Calculated properties

r2SCAN run on trigonal Ta2Cd4O9 (P-3c1) finished: lattice thermal conductivity along a at 300 K by the Boltzmann equation in r2SCAN = 3.61 W/(m K), lattice thermal conductivity along b at 300 K by the Boltzmann equation in r2SCAN = 3.61 W/(m K), lattice thermal conductivity along c at 300 K by the Boltzmann equation in r2SCAN = 3.65 W/(m K), free path beyond which half of the heat is carried at 300 K by the Boltzmann equation in r2SCAN = 35.7 nm, mean lattice thermal conductivity with one isotope of each element at 300 K by the Boltzmann equation in r2SCAN = 3.68 W/(m K), share of the heat-carrying phonons' scattering that is by four-phonon collisions at 300 K by the Boltzmann equation in r2SCAN = 9.1 %
r2SCAN run on monoclinic Zn2Si2SbAs3 (C2) finished: lattice thermal conductivity along a at 300 K by the Boltzmann equation in r2SCAN = 16.42 W/(m K), lattice thermal conductivity along b at 300 K by the Boltzmann equation in r2SCAN = 15.81 W/(m K), lattice thermal conductivity along c at 300 K by the Boltzmann equation in r2SCAN = 17.38 W/(m K), free path beyond which half of the heat is carried at 300 K by the Boltzmann equation in r2SCAN = 229.7 nm, mean lattice thermal conductivity with one isotope of each element at 300 K by the Boltzmann equation in r2SCAN = 17.08 W/(m K), share of the heat-carrying phonons' scattering that is by four-phonon collisions at 300 K by the Boltzmann equation in r2SCAN = 9.6 %
r2SCAN run on monoclinic Ga2Ca3Ge4O14 (C2) finished: lattice thermal conductivity along a at 300 K by the Boltzmann equation in r2SCAN = 1.32 W/(m K), lattice thermal conductivity along b at 300 K by the Boltzmann equation in r2SCAN = 1.23 W/(m K), lattice thermal conductivity along c at 300 K by the Boltzmann equation in r2SCAN = 1.58 W/(m K), free path beyond which half of the heat is carried at 300 K by the Boltzmann equation in r2SCAN = 1.8 nm, mean lattice thermal conductivity with one isotope of each element at 300 K by the Boltzmann equation in r2SCAN = 1.38 W/(m K), share of the heat-carrying phonons' scattering that is by four-phonon collisions at 300 K by the Boltzmann equation in r2SCAN = 29.6 %
r2SCAN run on monoclinic Ti2SrO5 (C2) finished: lattice thermal conductivity along a at 300 K by the Boltzmann equation in r2SCAN = 1.54 W/(m K), lattice thermal conductivity along b at 300 K by the Boltzmann equation in r2SCAN = 2.55 W/(m K), lattice thermal conductivity along c at 300 K by the Boltzmann equation in r2SCAN = 1.72 W/(m K), free path beyond which half of the heat is carried at 300 K by the Boltzmann equation in r2SCAN = 1.8 nm, mean lattice thermal conductivity with one isotope of each element at 300 K by the Boltzmann equation in r2SCAN = 1.93 W/(m K), share of the heat-carrying phonons' scattering that is by four-phonon collisions at 300 K by the Boltzmann equation in r2SCAN = 16.6 %
r2SCAN+D4 run on triclinic SiAsS (P-1) finished: lattice thermal conductivity along a at 300 K by the Boltzmann equation in r2SCAN = 7.17 W/(m K), lattice thermal conductivity along b at 300 K by the Boltzmann equation in r2SCAN = 19.47 W/(m K), lattice thermal conductivity along c at 300 K by the Boltzmann equation in r2SCAN = 4.42 W/(m K), share of the heat-carrying phonons' scattering that is by four-phonon collisions at 300 K by the Boltzmann equation in r2SCAN = 11.0 %, free path beyond which half of the heat is carried at 300 K by the Boltzmann equation in r2SCAN = 61.4 nm, mean lattice thermal conductivity with one isotope of each element at 300 K by the Boltzmann equation in r2SCAN = 9.39 W/(m K)
r2SCAN+rVV10 run on orthorhombic CaSr2As2 (Ibam) finished: lattice thermal conductivity along a at 300 K by the Boltzmann equation in r2SCAN = 1.81 W/(m K), lattice thermal conductivity along b at 300 K by the Boltzmann equation in r2SCAN = 1.35 W/(m K), lattice thermal conductivity along c at 300 K by the Boltzmann equation in r2SCAN = 1.69 W/(m K), free path beyond which half of the heat is carried at 300 K by the Boltzmann equation in r2SCAN = 5.7 nm, mean lattice thermal conductivity with one isotope of each element at 300 K by the Boltzmann equation in r2SCAN = 1.63 W/(m K), share of the heat-carrying phonons' scattering that is by four-phonon collisions at 300 K by the Boltzmann equation in r2SCAN = 14.6 %
r2SCAN+rVV10 run on zinc-blende GeSi (F-43m) finished: lattice thermal conductivity along a at 300 K by the Boltzmann equation in r2SCAN = 136.73 W/(m K), lattice thermal conductivity along b at 300 K by the Boltzmann equation in r2SCAN = 136.73 W/(m K), lattice thermal conductivity along c at 300 K by the Boltzmann equation in r2SCAN = 136.73 W/(m K), free path beyond which half of the heat is carried at 300 K by the Boltzmann equation in r2SCAN = 845.5 nm, mean lattice thermal conductivity with one isotope of each element at 300 K by the Boltzmann equation in r2SCAN = 203.96 W/(m K), share of the heat-carrying phonons' scattering that is by four-phonon collisions at 300 K by the Boltzmann equation in r2SCAN = 12.4 %
r2SCAN run on rhombohedral WSc6O12 (R-3) finished: lattice thermal conductivity along a at 300 K by the Boltzmann equation in r2SCAN = 5.33 W/(m K), lattice thermal conductivity along b at 300 K by the Boltzmann equation in r2SCAN = 5.33 W/(m K), lattice thermal conductivity along c at 300 K by the Boltzmann equation in r2SCAN = 7.10 W/(m K), free path beyond which half of the heat is carried at 300 K by the Boltzmann equation in r2SCAN = 53.1 nm, mean lattice thermal conductivity with one isotope of each element at 300 K by the Boltzmann equation in r2SCAN = 5.92 W/(m K), share of the heat-carrying phonons' scattering that is by four-phonon collisions at 300 K by the Boltzmann equation in r2SCAN = 8.0 %
r2SCAN run on orthorhombic MoBiO4 (Cmcm) (remark: without scattering by electrons; metallic, and in good metals electrons carry most of the heat; the lattice part leaves out scattering by electrons, so may be too high) finished: lattice thermal conductivity along a at 300 K by the Boltzmann equation in r2SCAN = 6.98 W/(m K), lattice thermal conductivity along b at 300 K by the Boltzmann equation in r2SCAN = 2.15 W/(m K), lattice thermal conductivity along c at 300 K by the Boltzmann equation in r2SCAN = 3.20 W/(m K), mean lattice thermal conductivity with one isotope of each element at 300 K by the Boltzmann equation in r2SCAN = 4.13 W/(m K), lattice thermal conductivity in its best direction at 300 K by the Boltzmann equation in r2SCAN = 6.98 W/(m K)
r2SCAN+rVV10 run on tetragonal SnBeSb2 (I-42d) finished: lattice thermal conductivity along a at 300 K by the Boltzmann equation in r2SCAN = 21.05 W/(m K), lattice thermal conductivity along b at 300 K by the Boltzmann equation in r2SCAN = 21.05 W/(m K), lattice thermal conductivity along c at 300 K by the Boltzmann equation in r2SCAN = 18.41 W/(m K), free path beyond which half of the heat is carried at 300 K by the Boltzmann equation in r2SCAN = 663.9 nm, mean lattice thermal conductivity with one isotope of each element at 300 K by the Boltzmann equation in r2SCAN = 20.73 W/(m K), share of the heat-carrying phonons' scattering that is by four-phonon collisions at 300 K by the Boltzmann equation in r2SCAN = 7.5 %
r2SCAN run on zinc-blende BP (F-43m) finished: lattice thermal conductivity along a at 300 K by the Boltzmann equation in r2SCAN = 470.27 W/(m K), lattice thermal conductivity along b at 300 K by the Boltzmann equation in r2SCAN = 470.27 W/(m K), lattice thermal conductivity along c at 300 K by the Boltzmann equation in r2SCAN = 470.27 W/(m K), free path beyond which half of the heat is carried at 300 K by the Boltzmann equation in r2SCAN = 631.1 nm, mean lattice thermal conductivity with one isotope of each element at 300 K by the Boltzmann equation in r2SCAN = 523.76 W/(m K), share of the heat-carrying phonons' scattering that is by four-phonon collisions at 300 K by the Boltzmann equation in r2SCAN = 2.0 % [experimental value: thermal conductivity = 4.6 W/(cm K) (zincblende), thermal conductivity = 350 W/(m K) (300 K)]
r2SCAN run on monoclinic GaSr2GeP (P21/m) finished: lattice thermal conductivity along a at 300 K by the Boltzmann equation in r2SCAN = 1.48 W/(m K), lattice thermal conductivity along b at 300 K by the Boltzmann equation in r2SCAN = 4.26 W/(m K), lattice thermal conductivity along c at 300 K by the Boltzmann equation in r2SCAN = 1.33 W/(m K), free path beyond which half of the heat is carried at 300 K by the Boltzmann equation in r2SCAN = 19.6 nm, mean lattice thermal conductivity with one isotope of each element at 300 K by the Boltzmann equation in r2SCAN = 2.39 W/(m K), share of the heat-carrying phonons' scattering that is by four-phonon collisions at 300 K by the Boltzmann equation in r2SCAN = 10.9 %
r2SCAN+rVV10 run on ZnAs (Pbca) finished: lattice thermal conductivity along a at 300 K by the Boltzmann equation in r2SCAN = 3.12 W/(m K), lattice thermal conductivity along b at 300 K by the Boltzmann equation in r2SCAN = 3.65 W/(m K), lattice thermal conductivity along c at 300 K by the Boltzmann equation in r2SCAN = 3.77 W/(m K), free path beyond which half of the heat is carried at 300 K by the Boltzmann equation in r2SCAN = 97.8 nm, mean lattice thermal conductivity with one isotope of each element at 300 K by the Boltzmann equation in r2SCAN = 3.53 W/(m K), share of the heat-carrying phonons' scattering that is by four-phonon collisions at 300 K by the Boltzmann equation in r2SCAN = 8.7 % [experimental value: thermal conductivity = 2 W/(m K) (295 K, total conductivity measured at 2-400 K)]
r2SCAN run on SrZrGeO5 (C2/c) finished: lattice thermal conductivity along a at 300 K by the Boltzmann equation in r2SCAN = 2.57 W/(m K), lattice thermal conductivity along b at 300 K by the Boltzmann equation in r2SCAN = 1.94 W/(m K), lattice thermal conductivity along c at 300 K by the Boltzmann equation in r2SCAN = 2.25 W/(m K), free path beyond which half of the heat is carried at 300 K by the Boltzmann equation in r2SCAN = 4.1 nm, mean lattice thermal conductivity with one isotope of each element at 300 K by the Boltzmann equation in r2SCAN = 2.38 W/(m K), share of the heat-carrying phonons' scattering that is by four-phonon collisions at 300 K by the Boltzmann equation in r2SCAN = 13.6 %
r2SCAN run on cubic NiMg3O4 (Pm-3m) (remark: without scattering by spins) finished: lattice thermal conductivity along a at 300 K by the Boltzmann equation in r2SCAN = 39.43 W/(m K), lattice thermal conductivity along b at 300 K by the Boltzmann equation in r2SCAN = 39.43 W/(m K), lattice thermal conductivity along c at 300 K by the Boltzmann equation in r2SCAN = 39.43 W/(m K), mean lattice thermal conductivity with one isotope of each element at 300 K by the Boltzmann equation in r2SCAN = 41.73 W/(m K), lattice thermal conductivity in its best direction at 300 K by the Boltzmann equation in r2SCAN = 39.43 W/(m K)
r2SCAN+rVV10 run on triclinic Sb2OS2 (P-1) finished: lattice thermal conductivity along a at 300 K by the Boltzmann equation in r2SCAN = 1.37 W/(m K), lattice thermal conductivity along b at 300 K by the Boltzmann equation in r2SCAN = 4.30 W/(m K), lattice thermal conductivity along c at 300 K by the Boltzmann equation in r2SCAN = 1.14 W/(m K), free path beyond which half of the heat is carried at 300 K by the Boltzmann equation in r2SCAN = 20.9 nm, mean lattice thermal conductivity with one isotope of each element at 300 K by the Boltzmann equation in r2SCAN = 2.13 W/(m K), share of the heat-carrying phonons' scattering that is by four-phonon collisions at 300 K by the Boltzmann equation in r2SCAN = 12.0 %
r2SCAN run on orthorhombic PtPb2O6 (Pnnm) finished: lattice thermal conductivity along a at 300 K by the Boltzmann equation in r2SCAN = 5.69 W/(m K), lattice thermal conductivity along b at 300 K by the Boltzmann equation in r2SCAN = 14.94 W/(m K), lattice thermal conductivity along c at 300 K by the Boltzmann equation in r2SCAN = 8.63 W/(m K), free path beyond which half of the heat is carried at 300 K by the Boltzmann equation in r2SCAN = 109.5 nm, mean lattice thermal conductivity with one isotope of each element at 300 K by the Boltzmann equation in r2SCAN = 9.78 W/(m K), share of the heat-carrying phonons' scattering that is by four-phonon collisions at 300 K by the Boltzmann equation in r2SCAN = 10.0 %
r2SCAN run on tetragonal Al2MgGeN4 (I-42m) finished: lattice thermal conductivity along a at 300 K by the Boltzmann equation in r2SCAN = 93.52 W/(m K), lattice thermal conductivity along b at 300 K by the Boltzmann equation in r2SCAN = 93.52 W/(m K), lattice thermal conductivity along c at 300 K by the Boltzmann equation in r2SCAN = 90.02 W/(m K), free path beyond which half of the heat is carried at 300 K by the Boltzmann equation in r2SCAN = 190.6 nm, mean lattice thermal conductivity with one isotope of each element at 300 K by the Boltzmann equation in r2SCAN = 104.73 W/(m K), share of the heat-carrying phonons' scattering that is by four-phonon collisions at 300 K by the Boltzmann equation in r2SCAN = 1.5 %
r2SCAN+rVV10 run on SrTh2Te5 (I4/mcm) finished: lattice thermal conductivity along a at 300 K by the Boltzmann equation in r2SCAN = 0.70 W/(m K), lattice thermal conductivity along b at 300 K by the Boltzmann equation in r2SCAN = 0.70 W/(m K), lattice thermal conductivity along c at 300 K by the Boltzmann equation in r2SCAN = 0.27 W/(m K), free path beyond which half of the heat is carried at 300 K by the Boltzmann equation in r2SCAN = 6.1 nm, mean lattice thermal conductivity with one isotope of each element at 300 K by the Boltzmann equation in r2SCAN = 0.56 W/(m K), share of the heat-carrying phonons' scattering that is by four-phonon collisions at 300 K by the Boltzmann equation in r2SCAN = 19.4 %
r2SCAN run on tetragonal Zn2SiSe4 (I-42m) finished: lattice thermal conductivity along a at 300 K by the Boltzmann equation in r2SCAN = 6.39 W/(m K), lattice thermal conductivity along b at 300 K by the Boltzmann equation in r2SCAN = 6.39 W/(m K), lattice thermal conductivity along c at 300 K by the Boltzmann equation in r2SCAN = 9.81 W/(m K), free path beyond which half of the heat is carried at 300 K by the Boltzmann equation in r2SCAN = 96.5 nm, mean lattice thermal conductivity with one isotope of each element at 300 K by the Boltzmann equation in r2SCAN = 7.74 W/(m K), share of the heat-carrying phonons' scattering that is by four-phonon collisions at 300 K by the Boltzmann equation in r2SCAN = 9.0 %
r2SCAN run on tetragonal SnBe2SiP4 (I-4) finished: lattice thermal conductivity along a at 300 K by the Boltzmann equation in r2SCAN = 46.27 W/(m K), lattice thermal conductivity along b at 300 K by the Boltzmann equation in r2SCAN = 46.27 W/(m K), lattice thermal conductivity along c at 300 K by the Boltzmann equation in r2SCAN = 36.89 W/(m K), free path beyond which half of the heat is carried at 300 K by the Boltzmann equation in r2SCAN = 512.2 nm, mean lattice thermal conductivity with one isotope of each element at 300 K by the Boltzmann equation in r2SCAN = 47.53 W/(m K), share of the heat-carrying phonons' scattering that is by four-phonon collisions at 300 K by the Boltzmann equation in r2SCAN = 4.6 %
r2SCAN run on dolomite-type MgSnB2O6 finished: lattice thermal conductivity along a at 300 K by the Boltzmann equation in r2SCAN = 17.71 W/(m K), lattice thermal conductivity along b at 300 K by the Boltzmann equation in r2SCAN = 17.71 W/(m K), lattice thermal conductivity along c at 300 K by the Boltzmann equation in r2SCAN = 12.19 W/(m K), free path beyond which half of the heat is carried at 300 K by the Boltzmann equation in r2SCAN = 58.9 nm, mean lattice thermal conductivity with one isotope of each element at 300 K by the Boltzmann equation in r2SCAN = 16.62 W/(m K), share of the heat-carrying phonons' scattering that is by four-phonon collisions at 300 K by the Boltzmann equation in r2SCAN = 3.1 %
r2SCAN run on orthorhombic HgOHF (P212121) finished: lattice thermal conductivity along a at 300 K by the Boltzmann equation in r2SCAN = 1.69 W/(m K), lattice thermal conductivity along b at 300 K by the Boltzmann equation in r2SCAN = 0.99 W/(m K), lattice thermal conductivity along c at 300 K by the Boltzmann equation in r2SCAN = 4.04 W/(m K), free path beyond which half of the heat is carried at 300 K by the Boltzmann equation in r2SCAN = 10.6 nm, mean lattice thermal conductivity with one isotope of each element at 300 K by the Boltzmann equation in r2SCAN = 2.25 W/(m K), share of the heat-carrying phonons' scattering that is by four-phonon collisions at 300 K by the Boltzmann equation in r2SCAN = 16.3 %
r2SCAN+rVV10 run on tetragonal In2CuAsSe2 (I-4m2) (remark: without scattering by electrons) finished: lattice thermal conductivity along a at 300 K by the Boltzmann equation in r2SCAN = 8.32 W/(m K), lattice thermal conductivity along b at 300 K by the Boltzmann equation in r2SCAN = 8.32 W/(m K), lattice thermal conductivity along c at 300 K by the Boltzmann equation in r2SCAN = 5.87 W/(m K), mean lattice thermal conductivity with one isotope of each element at 300 K by the Boltzmann equation in r2SCAN = 7.54 W/(m K), lattice thermal conductivity in its best direction at 300 K by the Boltzmann equation in r2SCAN = 8.32 W/(m K)